DFT results

MVS run on Ba3MgTa2O9 (space group P-3m1, no. 164), Mo atom occupying a Ta lattice site (Mo_Ta), 1 out of 6 finished: total magnetization of the cell = 1.014 μB
r2SCAN+SOC run on keithconnite (Pd20Te7), Mo atom occupying a Pd lattice site (Mo_Pd) (site 1 of 4), 1 out of 20 (remark: doubtful: it includes the strain energy of another functional's geometry) finished: substitution energy E_sub = 1.68 eV
DFT-r2SCAN run on Sc2Co6B (space group Fm-3m, no. 225), neutral B on the Co site (B_Co), pure-element reservoirs, 36-atom supercell (remark: doubtful) finished: formation energy E_f = -2.57 eV
DFT-r2SCAN run on Pt3Cu5 (space group Cmmm, no. 65) finished: lattice parameter a = 7.224 Å, b = 7.592 Å, length of lattice vector c = 3.799 Å
DFT-PBEsol run on infinite-layer SrCuO2 (space group P4/mmm) finished: mean density of states in a window of roughly ±0.4 eV centred on EF = 0.210 states/eV per atom
DFT (LDA) run on Ag2Zn2TeO6 (space group C2/m, no. 12) (remark: doubtful: it includes the strain energy of another functional's geometry) finished: heat of formation = -1.16 eV/atom
DFT-PBEsol run on CoNiAg14 (space group Cmmm, no. 65) finished: volume per atom = 15.9 A^3/atom
rev-vdW-DF2 run on Ta3W3C2N4 (space group P3m1, no. 156), Cl atom occupying a N lattice site (Cl_N) (site 3 of 4), 1 out of 16 (remark: doubtful: it includes the strain energy of another functional's geometry) finished: substitution energy E_sub = 6.19 eV
r2SCAN+D3(BJ)+SOC run on Ge2Si5C (space group Cm, no. 8), (010) face, 5.5-Å-thick slab (remark: doubtful: the cells may differ in a second way, such as a distortion that only some of them made, so their differences needn't come from the stated change) finished: calculated smallest valence-to-conduction band gap at the same k-point = 0.330 eV
DFT-PBEsol run on La3Pt2Cu4 (space group C2/m, no. 12) finished: mean density of states in a window of roughly ±0.2 eV centred on EF = 0.638 states/eV per atom
DFT-PBEsol run on Cu5Sb (space group C2/m, no. 12), (010) face, 7.5-Å-thick slab finished: electron work function = 4.49 eV
DFT-r2SCAN run on Sr2Pt2Al3 (space group C2/m, no. 12) finished: lattice parameter a = 11.47 Å, b = 4.185 Å, length of lattice vector c = 7.551 Å, ρ = 6.897 g/cm^3, mean nearest-neighbour (NN) spacing = 2.724 Å, interaxial angle β in the conventional cell = 120.9 °
DFT-r2SCAN run on Cu2SiSe4 (space group I-42m, no. 121) finished: lattice parameter a = 5.436 Å, length of lattice vector c = 10.46 Å
DFT-r2SCAN run on scheelite SrWO4 (space group I4_1/a, no. 88), Hf atom occupying a W lattice site (Hf_W), 25% Hf doping finished: total magnetization of the cell = 2 μB
DFT-PBEsol run on Cs2PdHgCl6 (space group I4/mmm, no. 139), (100) face, 3.7-Å-thick slab finished: E_vac − E_VBM = 5.74 eV
DFT (LDA) run on Ta4SnC2As (space group P-6m2, no. 187) finished: mean density of states in a window of roughly ±0.4 eV centred on EF = 0.392 states/eV per atom
DFT-r2SCAN run on MgZn3Cd6S2Te8 (space group P1, no. 1) finished: hole conductivity effective mass (directional harmonic mean) = 0.455 mₑ, formation energy referenced to the Imm2 phases of Mg2Cd3STe4 and Zn2Cd3STe4 = 1.398 meV per atom
r2SCAN+rVV10 run on Ti4CoIr3As4 (space group P-43m, no. 215) finished: calculated band gap = 1.28 eV
DFT-r2SCAN run on V2MoCo (space group Fm-3m), neutral Mo vacancy, 32-atom cell finished: average outward breathing displacement of the defect's nearest neighbours = -0.109 Å, displacement d_max of the most displaced host atom = 0.109 Å
HISS+SOC run on Rb3CoH6 (space group Fm-3m, no. 225) finished: calculated smallest valence-to-conduction band gap at the same k-point = 5.370 eV
optB88-vdW run on CaH4SeO6 (space group C2/c), neutral H vacancy (site 1 of 2), 24-atom cell, from the pure elements finished: formation energy E_f = 3.20 eV
DFT-HSE06 run on černýite (Cu2CdSnS4), Pb atom occupying a Sn lattice site (Pb_Sn), 1 out of 4 finished: calculated E_LUMO − E_HOMO = 0.580 eV
DFT-r2SCAN run on InGa4AsSb4 (space group Cm), (010) surface, 6.5 Å film finished: EA = 4.55 eV
DFT-PBEsol run on Sr2CuO3 (space group Immm, no. 71) (remark: doubtful: it relaxed to a cell whose proportions differ from the given one's by over 8%) finished: volume per atom = 14.3 A^3/atom [observed: volume = 14.54 Å³/atom (diffraction)]
DFT-r2SCAN run on Mg5Pd4In4 (space group P-1, no. 2), neutral Pd vacancy (V_Pd), supercell of 26 atoms finished: mean density of states in a window of roughly ±0.4 eV centred on EF = 0.274 states/eV per atom
DFT-PBEsol run on TiTaAl4 (space group Cmcm, no. 63), neutral H interstitial defect (H_i), pure-element reservoirs, 36-atom supercell finished: formation energy E_f = 0.32 eV
DFT-PBEsol run on CeIr2Sn2 (space group P4/nmm, no. 129), (100) face, 8.8-Å-thick slab finished: mean density of states in a window of roughly ±0.2 eV centred on EF = 1.140 states/eV per atom, maximum local spin moment = 0.000 μB
TASK run on CuInBrI3 (space group P1, no. 1), Te atom occupying an I lattice site (Te_I) (site 3 of 3), 1 out of 15 finished: total magnetization of the cell = 1 μB, maximum local spin moment = 0.323 μB
DFT-PBEsol run on Zr2Si2TeSe (space group P4mm, no. 99) finished: G_Hill = 67.79 GPa, Young's modulus E in the Hill approximation = 163.0 GPa, elastic stiffness coefficient c11 = 221.7 GPa, elastic stiffness coefficient c12 = 56.94 GPa, elastic stiffness coefficient c13 = 62.20 GPa, elastic stiffness coefficient c33 = 90.28 GPa
DFT-PBEsol run on Ag2Pt3Cu3 (space group R-3m, no. 166) finished: heat of formation = -0.02 eV/atom
DFT-PBEsol run on Mg14YMn (space group P-6m2) finished: mean density of states in a window of roughly ±0.4 eV centred on EF = 0.579 states/eV per atom, DOS spin polarization near EF = -15.27 %, maximum local spin moment = 3.999 μB
DFT-PBEsol run on Co2NiAgAl4 (space group C2/m), Zn substituting for Co, 1 in 8 finished: substitution energy E_sub = 1.45 eV